Compound & Symmetry & Case & measured & Functional & Result \\
\hline
CuCNS & #186 & -1.5% uniaxial strain along [11-20] & - & hybrid DFT (HSE06) & mean transverse normal strain 0.485 % \\
Ta$_4$SnC$_2$As & #187 & - & - & PET-OMat-S (machine-learned potential) & ΔH$_f$ -0.50 eV/atom \\
Hf$_3$VN & #12 & - & - & DFT (r2SCAN) & ρ 11.76 g/cm^3; average nearest-neighbor distance 2.118 Å; unit-cell parameter a 6.981 Å; length of lattice vector b 9.823 Å; unit-cell edge length c 5.971 Å; lattice parameter β (conventional cell) 124.1 ° \\
B2 RuAl & Pm-3m & +0.8% biaxial strain in the (110) plane & unstrained RuAl (Pm-3m): volume 13.39 Å³/atom (diffraction) & LAK & volume per atom 13.7 Å3/atom \\